Computed values

## Tl2Ca2Pb2Mg3Ge4Se16 [I-42d]
HSE06 results
calculated least direct gap: 2.40 eV
density: 5.29 g/cm³
energy above competing phases: 30 meV/atom

## MgB7 [Imma]
HSE06 results
calculated least direct gap: 2.47 eV

## In2Al3BiSb4 [R3m]
HSE06+D3 results
calculated least direct gap: 1.07 eV
energy above competing phases: 41 meV/atom

## Ag3PSe4 [I-42m]
HSE06 results
calculated least direct gap: 1.44 eV
density: 5.46 g/cm³
energy above competing phases: 14 meV/atom

## K3Ta3O6(BO3)2 [P-62m]
HSE06 results
calculated least direct gap: 4.39 eV
calculated band gap with spin-orbit coupling: 4.21 eV
experiment: band gap 4.1 eV (powder, solid-state synthesis, later study), band gap 4.2 eV (powder)

## MgBe4Te5 [I-4]
HSEsol results
calculated least direct gap: 3.16 eV
density: 4.86 g/cm³

## LaInSe2 [Amm2]
HSE06 results
calculated least direct gap: 0.76 eV

## BeB6C [C2/m]
r²SCAN results
calculated least direct gap: 1.35 eV

## Ba4HfAs4 [P-43n]
HSE06 results
calculated least direct gap: 1.75 eV

## Hg2SiSe4 [I41/a]
HSE06 results
calculated least direct gap: 2.61 eV

## Chevrel-phase UMo6S8
HSE06 results
calculated least direct gap: 1.01 eV
density: 6.67 g/cm³
energy above competing phases: -60 meV/atom

## HfF4 [I4/mmm]
HSE06 results
calculated least direct gap: 7.44 eV
calculated band gap with spin-orbit coupling: 7.35 eV

## LuScO3 [P63cm]
PBE0 results
calculated least direct gap: 5.49 eV
calculated band gap with spin-orbit coupling: 5.47 eV
density: 6.87 g/cm³
energy above competing phases: 43 meV/atom

## Li4Cd2P2Se [P-3m1]
r2SCAN+D4 results
calculated least direct gap: 1.75 eV

## Sr2EuMgSi2O8 [P-3]
HSE06 results
calculated least direct gap: 3.27 eV

## LiAgTiO3 [C2/c]
HSE06 results
calculated least direct gap: 2.16 eV
calculated band gap with spin-orbit coupling: 2.10 eV
density: 5.45 g/cm³
energy above competing phases: 212 meV/atom